r²SCAN run on hexagonal close-packed lutetium, non-spin-polarized finished: atomic volume = 29.0 Å^3/atom; vs experiment: Lu (P63/mmc): volume 29.50 Å³/atom (diffraction)
HSE06 run on Sr3Ga3Ge2SbO14 (P321) finished: calculated bandgap = 5.06 eV